Simulation summary

At the r2SCAN level, C10H14Cl6N4Sn (P-1) shows a bandgap (r2SCAN, SOC not included) of 2.73 eV.

At the r2SCAN level, cubic inverse perovskite Ca3SiO shows a computed band gap Eg of 0.18 eV. In the lab, Ca3SiO (Pnma) shows a band gap of 0.87 eV (powder, diffuse reflectance).

At the r2SCAN level, TaPt9Al2 (P4/mmm) shows a DOS at EF of 0.39 per eV per atom.

According to r2SCAN, Mg3Zr (P4/nmm) has a Vzz at the Zr nucleus of -1.50 ×10²¹ V/m², an electric field gradient asymmetry η at the zirconium nucleus of 0.00, an absolute value of eQV_zz/h at the zirconium nucleus of 6.40 MHz and a highest Zr NQR frequency of 1.92 MHz.

At the r2SCAN level, ZnMnSnSe4 (Imma) shows a DOS at EF of 0.14 per eV per atom.

At the r2SCAN level, ScHf2Zr (Imm2) shows a N(EF) with SOC of 0.63 per eV per atom and an atomisation energy per atom including spin-orbit effects of 5.41 eV/atom.

At the r²SCAN+rVV10 level, zinc azide (P21/c) shows an average Bader charge of Zn of 1.30 e and an average Bader charge of N of -0.22 e.

According to r2SCAN, CuAu6Ga (I4/mmm) has a R(450 nm) of 50 %, a R(550 nm) of 61 %, a R(633 nm) of 84 % and a R(650 nm) of 86 %.

According to r2SCAN, Zr5Ru6Sn (Immm) has a ρλ along the worst axis of 66.2 ×10⁻¹⁶ Ω m².

According to r2SCAN, Ca2Ni3Ge5 (Ibam) has a Bader volume averaged over Ca sites of 13.0 Å³, a Bader volume averaged over Ni sites of 14.9 Å³ and a Bader volume averaged over Ge sites of 19.2 Å³.

According to HSE06, Sr2PtScO6 (C2/m) has a computed band gap Eg of 0.00 eV.

According to r²SCAN+rVV10, La4Bi2SbTe (P2/m) has a colour parameter L* of 67, a colour parameter a* of 0.00, a b* value of 0.00 and a metric chroma C*ab of 0.00.

At the r2SCAN level, ScHf2Zr4Ti (P4/mmm) shows an enthalpy of formation of 0.09 eV/atom.

At the r2SCAN level, Ga7Sn (I4/mmm) shows an enthalpy of formation of 0.17 eV/atom.

According to r2SCAN, Sc4Ni3Ga (R-3m) has an unscreened intraband plasma energy of 4.36 eV, a smallest principal value of unscreened ħω_p of 4.00 eV, an energy of the lowest plasmon mode of 13.77 eV, a fraction of incident sunlight absorbed by an opaque specimen of 43 %, a visible light transmittance of a 10 nm film of 41 % and a width of the hyperbolic frequency range of 0.00 eV.

According to r²SCAN+rVV10, C10H10N4O2 (C2/c) has a first-order pressure coefficient of the electronic gap of -101 meV/GPa, a computed derivative of the band gap with respect to ln V of 1.09 eV, a computed direct-gap volume deformation potential aV of 0.95 eV and a bulk modulus B of 10.8 GPa.

According to r2SCAN, Sc4Ir3In (P4/mmm) has a ρλ along the worst axis of 17.9 ×10⁻¹⁶ Ω m² and a transport spin polarization Pt of 16 %.

According to r2SCAN, PdAu6Zn2 (C2/m) has a modulus of rigidity of 24.8 GPa, a Young's modulus of 70.3 GPa, a Poisson's ratio ν of 0.42, a volumetric mass density of 15.9 g/cm³, a bulk modulus B of 142 GPa and an elastic anisotropy (universal index) of 2.5.

According to r2SCAN, MgFeGe (Pnma) has a Bader volume averaged over Mg sites of 6.2 Å³, a Bader volume averaged over Fe sites of 15.5 Å³ and a Bader volume averaged over Ge sites of 27.1 Å³.

According to r²SCAN+U, Cu3MnO6 (P21/c) has a Pugh's ratio B/G of 2.28, a longitudinal speed of sound of 6.48 km s⁻¹, a transverse elastic wave velocity vt of 3.41 km s⁻¹, a Debye velocity of 3.81 km s⁻¹, a Debye temperature of 534 K and a minimum lattice thermal conductivity of 1.6 W/m-K.

According to r²SCAN+U, Sr18Co12O35 (P1) has a number of electrons in occupied 3d states per Co atom of 6.9, an occupied Co 3d band center relative to the valence band maximum of -4.63 eV, a number of electrons in occupied 2p states per O atom of 5.2 and an occupied O 2p band center relative to the valence band maximum of -2.64 eV.

At the r2SCAN level, YMgPtAg (F-43m) shows a N_4d(EF) of Y in states/(eV·Y atom) of 1.10, a N_5d(EF) of Pt in states/(eV·Pt atom) of 0.21 and a N_4d(EF) of Ag in states/(eV·Ag atom) of 0.048.

According to r2SCAN, ScMgAg4 (Cmmm) has an optical absorption per unit volume of a small spherical particle in water between 400 and 700 nm of 20 μm²/μm³ and an optical absorption per unit volume of a small spherical particle in water between 700 and 1350 nm of 7.9 μm²/μm³.

At the r2SCAN level, LiTl (Cmce) shows a DOS at EF of 0.33 per eV per atom.

According to r2SCAN, LaIrAuSn2 (P21/m) has an unscreened plasma frequency of 4.50 eV, a √⟨v_F²⟩ of 6.00 ×10⁵ m/s, an interconnect figure of merit ρλ of 15.3 ×10⁻¹⁶ Ω m², a minimum unscreened plasma frequency of 3.11 eV, a largest principal value of ωp of 5.06 eV and a ρ × λ (best axis) of 12.5 ×10⁻¹⁶ Ω m².

At the r²SCAN+rVV10 level, Ca2InGaSe5 (Cmc21) shows an average Bader charge of Ca of 1.53 e, an average Bader charge of In of 1.23 e, an average Bader charge of Ga of 1.06 e and an average Bader charge of Se of -1.07 e.

At the HSE06 level, ZnAlON (Pmc21) shows a computed band gap Eg of 2.51 eV.

At the r2SCAN level, Ca5CuGa4 (P4/mmm) shows an unscreened plasma frequency of 5.63 eV, a √⟨v_F²⟩ of 7.81 ×10⁵ m/s, an interconnect figure of merit ρλ of 13.1 ×10⁻¹⁶ Ω m², a minimum unscreened plasma frequency of 5.03 eV, a largest principal value of ωp of 5.90 eV and a ρ × λ (best axis) of 11.5 ×10⁻¹⁶ Ω m².

At the r2SCAN level, L12 MgAl3 shows an unscreened intraband plasma energy of 9.69 eV, an energy of the lowest plasmon mode of 14.74 eV, a negative of the ratio of the real to the imaginary part of the permittivity at 633 nm of 1.1, a fraction of incident sunlight absorbed by an opaque specimen of 14 %, a visible light transmittance of a 10 nm film of 7 % and a mean ε2 over 800–2500 nm (interband only, no Drude term) of 67.

According to r2SCAN, FeNi3Rh2 (C2/m) has a B0 of 217 GPa.

According to r2SCAN, ScHf2Zn6 (P6/mmm) has a N(EF) with SOC of 0.51 per eV per atom and an atomisation energy per atom including spin-orbit effects of 3.09 eV/atom.

At the r²SCAN+U level, Li4FeNbTe2O12 (P1) shows a spacing between the uppermost valence band and the next one of like spin of 0.02 eV.